According to HSE06 hybrid DFT, Ga$_2$SiSe in I$\bar{4}$2d has a calculated band gap of 1.74 eV.
According to HSE06 hybrid DFT, CsNaCdSe$_2$ in I$\bar{4}$m2 has a calculated band gap of 2.24 eV.
According to HSE06 hybrid DFT, dinickel boride in I4/mcm (biaxial ε$_∥$ = +2%, (001) plane) has a calculated band gap of 0.00 eV. In the lab, unstrained Ni2B (I4/mcm) shows a band gap of 0 eV (metallic, no gap).
At the GW (G0W0 from HSE06) level, magnesium telluride in F$\bar{4}$3m shows a calculated band gap of 4.10 eV. When MgTe (F-43m) is measured, the band gap is 3.67 eV (2 K).
At the HSE06 hybrid DFT level, InGa$_2$P$_2$As in Cm (in the InGa$_2$P$_2$Sb lattice) shows a calculated band gap of 1.13 eV.
At the HSE06 hybrid DFT level, gamma-TiCu in P4/nmm (biaxial ε$_∥$ = +1.2%, (100) plane) shows a calculated band gap of 0.00 eV.
At the M06-SX level, Ag3InAl2Se6 in I-4 shows a calculated band gap of 1.98 eV.
According to HSE06 hybrid DFT, ordered Mo$_{0.75}$W$_{0.25}$O$_2$ in Pm$\bar{3}$m (remark: doubtful: the cells may be in different spin or electronic states, so their differences needn't come from the stated change) has a calculated band gap of 1.70 eV.
According to HSE06 hybrid DFT, Ta$_3$Ge$_2$Sn in P3m1 has a calculated band gap of 0.00 eV.
According to B1WC, InSb3SeTe5 in Pm has a calculated band gap of 0.50 eV.
At the HSE06 hybrid DFT level, PbHgSn$_2$Se$_4$ in Pmmm shows a calculated band gap of 0.00 eV.
According to HISS+SOC, In$_5$NP$_3$As in Imm2 (-1% uniaxial strain parallel to [100]) has a calculated band gap of 0.83 eV.
According to HSE06 hybrid DFT, CdAlSiN$_3$ in P2$_1$ (biaxial ε$_∥$ = -1.5%, (100) plane) has a calculated band gap of 3.33 eV.
At the GW (G0W0 from r2SCAN) level, CaMg2In2N4 in Cm shows a calculated band gap of 1.57 eV.
According to DSH, HfSn$_4$S$_6$Se$_4$ in P3m1 (biaxial ε$_∥$ = -1.5%, (0001) plane) has a calculated band gap of 1.00 eV.
At the BEEF-vdW level, beryllium oxide in P4$_2$/mnm shows a calculated band gap of 7.23 eV. As measured, BeO (P63mc) has a band gap of 10.6 eV.
At the HSE06 hybrid DFT level, CdB$_2$PbO$_6$ in R$\bar{3}$ (biaxial ε$_∥$ = -1.2%, (10$\bar{1}$0) plane) shows a calculated band gap of 2.88 eV.
At the HSE06 hybrid DFT level, Rb$_4$HI$_3$ in Pm$\bar{3}$m shows a calculated band gap of 3.55 eV.
According to evGW0@r2SCAN, Na3WO3F3 in R3 has a calculated band gap of 8.30 eV.
At the HSE06 hybrid DFT level, Cl<sub>2</sub>F<sub>2</sub>InRb in P4/mmm, no. 123 (on the lattice of CsInF2Cl2) shows a calculated band gap of 4.80 eV.
According to mTASK, beta-gallium selenide (+1.5% uniaxial strain parallel to [1$\bar{1}$00]) has a calculated band gap of 2.21 eV. In experiments on unstrained GaSe (P63/mmc), the band gap is 2.01 eV (295 K, photoluminescence peak).
According to GW (G0W0 from r2SCAN), InGa2BN4 in R3m has a calculated band gap of 2.05 eV.
At the TASK level, ordered Mg$_{0.5}$Cd$_{0.5}$Te in P$\bar{4}$m2 ((001) plane strained biaxially by +3%, remaining dimensions unchanged) shows a calculated band gap of 2.66 eV.
According to HSE06 hybrid DFT, Zn$_2$HfSnO$_6$ in P2$_1$/c has a calculated band gap of 4.24 eV.
At the HSE06 hybrid DFT level, Zr$_5$TaC$_2$N$_4$ in P$\bar{6}$m2 shows a calculated band gap of 0.00 eV.
According to DFT (PBEsol), BaPtN in P4$_2$/mmc has a calculated band gap of 0.00 eV.
According to HISS, Zr$_2$V$_2$CN$_3$ in Cmmm has a calculated band gap of 0.00 eV.
According to MN12-L, AlB2-type HfB2 in P6/mmm has a calculated band gap of 0.00 eV. In the lab, it shows a band gap of 0 eV (a metal, no gap).
At the HSE06 hybrid DFT level, Ti4IrPd in P4/mmm shows a calculated band gap of 0.00 eV.
According to HSE06 hybrid DFT, BaSr2BPO3 in P63mc has a calculated band gap of 3.09 eV.
According to DD-r2SCANH, MgZnO2 in P-3m1 (+1% uniaxial strain along [0001], other dimensions held) has a calculated band gap of 4.73 eV. Experimentally, MgZnO2 (alloy, P63mc) has a band gap of 4.5 eV (film).
According to HISS, Re2MoS5Se in Cm has a calculated band gap of 1.04 eV.